Calculated properties

Q: What does PBE+D3(BJ) give for BiAs3SeTe5 (space group Cm) (constrained to the BiSb3SeTe5 lattice)?
A: The D(E_F) is 0.085 states/eV per atom.

Q: What does r2SCAN meta-GGA give for GaInSc2O6 (space group R3) (uniaxial [1-100] strain of +1.5%)?
A: The computed E_g (direct) is 3.925 eV.

Q: What does PET-OMat-S (machine-learned potential) give for HfZrO4 (space group Pc)?
A: The volume is 11 A^3/atom.

Experiment gives FeAsS (P21/c) a band gap of 0.78 eV.
Task: estimate the DFT (PBE) result for arsenopyrite (FeAsS) (remark: doubtful).
Answer: computed energy gap 0.7 eV

Q: What does r2SCAN meta-GGA give for AgNaCl2 (space group P4/mmm)?
A: The a-axis lattice constant is 3.931 Å, the lattice constant c is 5.546 Å, the ρ is 3.910 g/cm^3 and the mean NN distance is 2.773 Å.

Experiment gives ZnTe (zinc blende, F-43m) a highest zone-centre phonon of 177 cm⁻¹ (single crystal, 300 K, off-resonance Raman).
Task: estimate the Stillinger-Weber (force field) result for wurtzite ZnTe (space group P63mc) (remark: without LO-TO splitting).
Answer: highest Γ-point phonon frequency 280 1/cm

Q: What does MACE-MPA-0 (machine-learned potential) give for GdNaSSe (space group R3m) (-3% (0001) biaxial strain)?
A: The volume is 24 A^3/atom.

Q: What does SCAN give for RhCo3 (space group P-6m2)?
A: The electronic density of states near the Fermi level (within about 0.2 eV) is 0.783 states/eV per atom, the mean carrier speed at the Fermi energy is 3.839 10⁵ m/s, the spin polarization near E_F is -58.36 % and the max. atomic spin moment m_s is 1.960 Bohr magnetons.

Task: estimate the PET-MAD-S 1.6 (machine-learned potential) result for zinc-blende SiGe (space group F-43m) (-1.6% biaxial strain in the (001) plane).
Answer: total energy per atom referenced to zero strain 4.369 meV per atom and average in-plane stress (tensile positive) -2.138 GPa

Task: estimate the DFT (PBEsol) result for YMg4Ca (space group P-6m2).
Answer: volume 26 A^3/atom

Task: estimate the PBE0@PBE result for Al2GaP3 (space group P3m1) (-1.6% (0001) biaxial strain).
Answer: computed E_g (direct) 3.990 eV

Task: estimate the r2SCAN meta-GGA result for LiAsF6 (space group R-3) (biaxially strained by +1.6% in the (0001) plane, cell otherwise fixed) (remark: doubtful: the pseudopotential, basis or grid may have caused an error).
Answer: total energy per atom referenced to zero strain -0.368 meV per atom and average in-plane stress (tensile positive) 0.676 GPa

Q: What does DFT (PBE) give for Zn5MgO6 (space group R3) (-2% (0001) biaxial strain)?
A: The a-axis lattice constant is 5.580 Å, the lattice constant c is 16.15 Å, the ρ is 5.117 g/cm^3, the mean NN distance is 1.981 Å, the distance from oxygen to the closest atom in its first coordination shell is 1.966 Å and the largest O–ligand distance in the first coordination shell is 2.005 Å.

When unstrained C (graphite, P63/mmc) is measured, the size of the birefringence is 0.5 (single crystal). When unstrained C (phase not stated) is measured, the electronic permittivity is 5.7 (optical dielectric constant) and the refractive index is 2.42 (at 589 nm, 4-coordinate polymorph).
Task: estimate the DFT-LDA result for 4H diamond (C) (space group P63/mmc) (uniaxial [0001] strain of +0.8%).
Answer: average high-frequency dielectric constant 5.794, isotropically averaged refractive index n(λ → ∞) 2.407 and birefringence Δn (n_e − n_o) 0.064

When LiC (Immm) is measured, a = 3.656, b = 4.834, c = 5.442 Å (single crystal, powder X-ray diffraction, on the paper's own axes). When unstrained LiC (orthorhombic, Immm) is measured, the density is 1.3 g/cm³.
Task: estimate the DFT (PBEsol) result for LiC (space group Immm) (-1.2% biaxial strain in the (001) plane).
Answer: a-axis lattice constant 3.530 Å, b-axis lattice constant 4.750 Å, lattice constant c 5.330 Å, ρ 1.408 g/cm^3, mean NN distance 1.709 Å and distance from carbon to the closest atom in its first coordination shell 1.257 Å

Task: estimate the PBE+D3(BJ) result for LaRbAsCl (space group R3m) (-1% (0001) biaxial strain).
Answer: total energy per atom referenced to zero strain 1.271 meV per atom and average in-plane stress (tensile positive) -0.616 GPa